Computed values

r2SCAN+D3(BJ) run on Bi1 I1 Se1 (space group P2₁/m), two-dimensional (2D) nanosheet, number of layers: 2 finished: calculated smallest direct gap = 2.098 eV; vs experimental value: Bi1 I1 Se1 (Pnma): smallest direct gap 1.39 eV (film, room-temperature photoluminescence peak)
DFT-HSE06 run on Mo1 Ta5 (space group C2/m), (100)-oriented surface, 14.7 Å thick film finished: calculated band gap = 0.00 eV
DFT-PBEsol run on Ba3 Ga5 (space group P6₃/mmc), neutral Ga vacancy (V_Ga) (4-fold site), 32-atom supercell finished: density of states within about 0.4 eV of the Fermi level = 0.482 states/eV per atom
DFT-PBEsol run on Ga1 Mg2 Mn1 N4 (space group Pmn2₁), neutral N vacancy (V_N) (site 3 of 3), 32-atom supercell finished: net spin moment of the cell = 9 μB, largest spin moment on one atom = 2.086 μB
DFT (LDA) run on 1T-VSe₂ (space group P3̄m1) finished: density of states within about 0.4 eV of the Fermi level = 0.735 states/eV per atom, spin polarisation near the Fermi level = 7.76 %, largest spin moment on one atom = 0.494 μB
DFT-PBEsol run on Hf1 S6 Ta1 Zr1 (space group P312) finished: density of states within about 0.4 eV of the Fermi level = 0.388 states/eV per atom
HISS run on InGa3N3As (space group Cm), (010) surface, 3.5 Å film (remark: doubtful: it includes the strain energy of another functional's geometry) finished: surface energy = 0.27 J/m2
DFT (LDA) run on Co2 Ir2 Ru1 (space group P3̄m1), (101̄0)-oriented surface, 6.9 Å thick film finished: density of states within about 0.2 eV of the Fermi level = 1.250 states/eV per atom, spin polarisation near the Fermi level = -33.69 %, largest spin moment on one atom = 1.839 μB
DFT-PBEsol run on Pd3Bi (space group Pmma), (100) surface, 21.1 Å film finished: work function = 4.65 eV
rVV10 run on 4Hb-TaS₂ (space group P6₃/mmc), Nb at the Ta position (Nb_Ta) (site 1 of 2), substitution level 1/12 finished: substitution energy = -0.03 eV
Stillinger-Weber (force field) run on Hg1 Te4 Zn3 (space group Cm) (remark: without LO-TO splitting) finished: top optical phonon = 273 cm-1
DFT-r2SCAN run on In2 Se1 (space group P3̄m1), (101̄0)-oriented surface, 10.5 Å thick film finished: mean distance to the nearest neighbour = 2.878 Å, distance between the film's outermost nuclei = 9.686 Å, shortest distance between two atoms = 2.804 Å
DFT-HSE06 run on NaBeP (space group P4/nmm), (100) surface, 9.4 Å film finished: calculated smallest direct gap = 1.834 eV
BEEF-vdW run on Pt7 Sr3 Zn2 (space group C2/m), Ni at the Zn position (Ni_Zn), substitution level 1/6 (remark: doubtful: it includes the strain energy of another functional's geometry) finished: substitution energy = 0.84 eV
DFT-HSE06 run on CoSbTe (space group P21/c) (remark: doubtful: it includes the strain energy of another functional's geometry) finished: energy of formation = -0.23 eV/atom
DFT-r2SCAN run on Ba2 Hf1 S4 (space group P2₁/m) finished: lattice constant a = 7.234 Å, lattice constant b = 7.035 Å, lattice constant c = 8.883 Å
r2SCAN+SOC run on Ag2 As1 Mg1 S4 (space group I4̄) finished: density of states within about 0.4 eV of the Fermi level = 0.308 states/eV per atom
DFT-PBEsol run on Hf5 Mn4 Ru1 (space group P4/mmm) finished: lowest optical phonon at the zone centre (negative if imaginary) = 41.97 cm⁻¹
DFT-r2SCAN run on Mn8P2Sb5As (space group Cm) (remark: doubtful: it relaxed to a cell whose proportions differ from the given one's by over 8%) finished: volume = 19.6 Å³/atom
DFT (LDA) run on Hf3 S2 Se6 V1 (space group Cm), two-dimensional (2D) nanosheet, number of layers: 2 finished: density of states within about 0.2 eV of the Fermi level = 0.427 states/eV per atom, spin polarisation near the Fermi level = 87.57 %, largest spin moment on one atom = 1.122 μB
r2SCAN+D3(BJ)-ATM run on Al5 As4 Ga1 P2 (space group P3m1) finished: calculated widest gap near the Fermi level = 1.671 eV, calculated gap between filled and empty levels = 1.671 eV
DFT-PBEsol run on Pt8 Ta1 (space group I4/mmm), (110)-oriented surface, 17.7 Å thick film finished: surface energy = 2.06 J/m2
DFT-r2SCAN run on Ag1 Ba1 Si1 (space group P6₃/mmc), (112̄0)-oriented surface, 4.4 Å thick film finished: work function = 2.86 eV
DFT-HSE06 run on Au6 Sc1 Zr2 (space group C2/m), neutral Sc antisite on the Au site (Sc_Au) (next to 5 Au, 3 Sc and 2 Zr), 27-atom supercell finished: density of states within about 0.4 eV of the Fermi level = 0.406 states/eV per atom